compound, symmetry, case, functional, remark, result, lab value
ordered KBr0.5I0.5, P4/mmm, "(110)-oriented surface, d_slab = 8.9 Å", WC, -, electron affinity 1.40 eV, -
Co, Fm-3m, -, GGA-PBEsol, -, density of states at the Fermi level 1.189 states/eV per atom; mean magnitude of the group velocity on the Fermi surface 3.732 10⁵ m/s; DOS spin polarization near EF -75.39 %; highest spin magnetic moment among all atomic sites 1.612 μB, "Co (cubic close-packed (fcc), nanocrystalline, Fm-3m): ordered moment = 1.8 μB (film, 21.6 nm, for Co, 300 K, SQUID magnetometry)"
cubic dititanium carbide, -, "(001)-oriented surface, d_slab = 6.5 Å", GGA-PBE, -, work function Φ 3.80 eV, -
ordered AlAs0.5P0.5, Cm, -, GGA-PBEsol, -, directionally averaged hole effective mass (harmonic mean) 0.361 m0; alloy formation enthalpy from the P63mc parent compounds AlAs and AlP 6.842 meV atom⁻¹, -
CaB6 (calcium boride), Pm-3m, "(110)-oriented surface, d_slab = 8.8 Å", LDA, doubtful: it includes the strain energy of another functional's geometry, specific surface energy 3.23 J/m2, -
Bi3SbTe6, Cm, -, HSEsol, -, calculated bandgap 0.39 eV, -
CoNiSi4, R-3m, "germanium-for-silicon substitution (4-fold site), 1/16 substitution", PET-OMat-S (machine-learned potential), -, substitution energy 0.52 eV, -
CrCo2Al, Fm-3m, -, GGA-PBEsol, -, DOS near EF (about ±0.4 eV) 0.901 states/eV per atom; DOS spin polarization near EF 86.19 %; highest spin magnetic moment among all atomic sites 1.494 μB, -
Ge5C3, P-43m, -, GGA-PBEsol, -, volume per atom 14.4 Å^3/atom, -
Na2HCl, C2/m, "selenium-for-chlorine substitution, in-plane biaxial strain of +0.5%, (10-10) orientation (pseudocubic {211}), 1-in-9 substitution", GGA-PBE, -, substitution energy 3.32 eV, -
Nb4Ag3Al6Si3, Pmm2, -, PET-OMat-S (machine-learned potential), -, volume per atom 16.3 Å^3/atom, -
half-Heusler MnPtSn, -, -, GGA-PBEsol, -, DOS near EF (about ±0.4 eV) 0.565 states/eV per atom; DOS spin polarization near EF -11.90 %; highest spin magnetic moment among all atomic sites 3.591 μB, "ordered moment = 3.52 μB (cubic half-Heusler, for Mn, 2 K, powder neutron diffraction)"
InB2P3, Imm2, "(100)-oriented surface, d_slab = 5.1 Å", GGA-PBEsol, -, mean NN distance 2.044 angstrom; z_max − z_min of the slab's atomic positions 4.151 angstrom; min. internuclear distance 1.924 angstrom, -
Li4NH (lithium nitride hydride), I41/a, "(001)-oriented surface, d_slab = 7.4 Å", rSCAN, -, ionization potential (IP) 2.54 eV, -
ordered Mg0.25Cd0.25Zn0.5S, Cm, "(010)-oriented surface, d_slab = 5.9 Å", HSE, -, calculated bandgap 3.66 eV, -
MgO (magnesium monoxide), I4/mmm, "neutral vacant magnesium site, -1.2% biaxial strain in the (001) plane, 32-atom supercell", GGA-PBE, doubtful, total spin magnetic moment of the cell 1.909 μB, -